Computed values

Compound  Space group  System  Functional  Remark  Result  measured
tetragonal Ti2Sm2O5S2  #139  -  hybrid DFT (HSE06)  -  V/N 15 Å³/atom  volume 15.22 Å³/atom (diffraction)
CsNbB2O6  Pmn21  on the r2SCAN structure  r2SCANh  -  theoretical VBM–CBM gap 4.6 eV  -
Al2CuO4 spinel  -  -  hybrid DFT (HSE06)  -  formation enthalpy -2.4 eV/atom  formation enthalpy -1823 kJ/mol (298 K)
tetragonal Hf3Ge2  #127  -  SCAN  -  formation enthalpy -0.8 eV/atom  -
orthorhombic MnSO4  #63  -  AM05  in its own antiferromagnetic order  magnetic moment 0.0 μB/atom  -
monoclinic Tl2Te  #15  -  r2SCAN0  -  cell length a 16.030 Å; b 9.102 Å; c-axis lattice parameter 31.949 Å; beta 99.31 degrees  -
L12-ordered IrMn3  -  -  rVV10  -  magnetic moment 0.3 μB/atom  -
dimorphite (As4S3)  Pnma  -  revPBE+D3  -  bulk modulus K 17 GPa  bulk modulus 17 GPa (β, 298 K, isothermal)
L12 ScAl3  Pm-3m  -  vdW-DF3-opt2  -  bulk modulus K 89 GPa  bulk modulus 99 GPa (L1_2, 298 K)
D023 Al3Zr  #139  -  HSEsol  -  formation enthalpy -0.6 eV/atom  formation enthalpy -206 kJ/mol, or -0.535 eV per atom (at 298 K, by solution calorimetry)
trigonal AgTlSe2  #162  -  DFT (PBEsol)  -  magnetic moment 0.0 μB/atom  -
smithsonite (ZnCO3)  R-3c  -  DFT (PBEsol)  -  cell length a 4.655 Å; c-axis lattice parameter 14.885 Å  a = 4.653 Å (smithsonite)
SnNb2C MAX phase  #194  -  SCAN  -  elastic constant C33 264 GPa; elastic constant C44 112 GPa; elastic constant C66 79.3 GPa  -
beta-GeS2  #14  -  hybrid DFT (HSE06)  it relaxed far from the starting structure  theoretical VBM–CBM gap 3.5 eV  GeS2 (amorphous, glass): optical gap 3.2 eV (approximate)
B2 OsTi  #221  -  r2SCAN-L  -  V/N 15 Å³/atom  volume 14.47 Å³/atom (diffraction)
L12 Rh3Sc  -  -  hybrid DFT (HSE06)  -  formation enthalpy -0.7 eV/atom  formation enthalpy -206.8 kJ/mol, or -0.5358 eV/atom (powder, direct synthesis calorimetry)